Comparing methods with experiment: volume

### C16H8Cl2Cu2N4O2 (P-1)
| source | value | notes |
|---|---|---|
| r2SCAN+rVV10 | 10.25 Å³/atom | calculated |
| lab | 10.80 Å³/atom | 291 K, diffraction |

### TbMnO3 (Pnma)
| source | value | notes |
|---|---|---|
| PBE0 | 11.39 Å³/atom | calculated |
| GGA-PBE | 11.6 Å³/atom | calculated |
| GGA-PBEsol | 11.06 Å³/atom | calculated |
| lab | 11.43 Å³/atom | diffraction |
| lab | 11.49 Å³/atom | diffraction |

### C7H13O8N (P1)
| source | value | notes |
|---|---|---|
| r2SCAN+rVV10 | 8.42 Å³/atom | calculated |
| lab | 8.84 Å³/atom | 293 K, diffraction |

### (C3H6O)(Br2) (C2/c)
| source | value | notes |
|---|---|---|
| r2SCAN+rVV10 | 12.83 Å³/atom | calculated |
| r2SCAN+D4 | 13.26 Å³/atom | calculated |
| lab | 13.71 Å³/atom | 110 K, diffraction |
| lab | 13.68 Å³/atom | 110 K, diffraction |

### Hg3(BO3)2 (R-3c)
| source | value | notes |
|---|---|---|
| PBE0 | 15.14 Å³/atom | calculated |
| GGA-PBEsol | 14.05 Å³/atom | calculated |
| r²SCAN | 13.97 Å³/atom | calculated |
| lab | 13.55 Å³/atom | 293 K, diffraction |

### SrCu9Ge4 (I4/mcm)
| source | value | notes |
|---|---|---|
| r²SCAN | 14.32 Å³/atom | calculated |
| lab | 14.55 Å³/atom | diffraction |

### C18H16Cl2 (P-1)
| source | value | notes |
|---|---|---|
| r2SCAN+rVV10 | 9.67 Å³/atom | calculated |
| lab | 10.13 Å³/atom | 113 K, diffraction |

### NaBeSb (P63/mmc)
| source | value | notes |
|---|---|---|
| GGA-PBEsol | 22.69 Å³/atom | calculated |
| LDA | 21.64 Å³/atom | calculated |
| HSE | 23.07 Å³/atom | calculated |
| lab | 23.10 Å³/atom | diffraction |

### (As3S4)(AsF6) (Pbcm)
| source | value | notes |
|---|---|---|
| r2SCAN+rVV10 | 19.09 Å³/atom | calculated |
| lab | 19.96 Å³/atom | diffraction |

### Na2NbF6 (P42/mnm)
| source | value | notes |
|---|---|---|
| r²SCAN | 14.26 Å³/atom | calculated |
| GGA-PBE | 15.22 Å³/atom | calculated |
| lab | 14.51 Å³/atom | diffraction |

### K2UO2(C2O4)(SO4)·3H2O (P-1)
| source | value | notes |
|---|---|---|
| r2SCAN+U | 12.84 Å³/atom | calculated |
| lab | 12.84 Å³/atom | diffraction |

### SrFeO2 (P4/mmm)
| source | value | notes |
|---|---|---|
| WC | 12.98 Å³/atom | calculated |
| GGA-PBEsol | 12.88 Å³/atom | calculated |
| LDA | 12.19 Å³/atom | calculated |
| lab | 13.84 Å³/atom | diffraction |

### GaCl2 (Pnna)
| source | value | notes |
|---|---|---|
| GGA-PBEsol | 26.5 Å³/atom | calculated |
| PET-OMat-S (machine-learned potential) | 31.66 Å³/atom | calculated |
| HSE | 30.66 Å³/atom | calculated |
| lab | 27.92 Å³/atom | diffraction |

### Cs2NiP2S6 (P21/c)
| source | value | notes |
|---|---|---|
| r2SCAN+rVV10 | 25.84 Å³/atom | calculated |
| lab | 26.35 Å³/atom | diffraction |

### YbBr2 (Pnnm)
| source | value | notes |
|---|---|---|
| r²SCAN | 31.59 Å³/atom | calculated |
| GGA-PBEsol | 30.68 Å³/atom | calculated |
| r2SCAN+rVV10 | 31.73 Å³/atom | calculated |
| lab | 33.46 Å³/atom | diffraction |

### NaNd2RuO6 (P21/c)
| source | value | notes |
|---|---|---|
| r²SCAN | 12.89 Å³/atom | calculated |
| lab | 12.79 Å³/atom | diffraction |